We ran r2SCAN+D3(BJ) on gallium metaphosphate (space group No. 9) and found that its calculated band gap is 5.55 eV.
When the (11-20) surface of Pb5S2Se2Te (space group R-3m) (8.6 Å film) is calculated with HSE03, the calculated band gap is 1.48 eV.
When a sheet of ε-InSe (space group P-6m2) (2 layers) is calculated with HSEsol, the calculated band gap is 1.72 eV. In the lab, InSe (P-6m2) shows an optical gap of 2.84 eV (film, 1 layer, 300 K, photoluminescence).
When GaAlBAs3 (11-20) (space group No. 156) (film thickness 9.6 Å) is calculated with r2SCAN meta-GGA, the calculated band gap is 0.88 eV.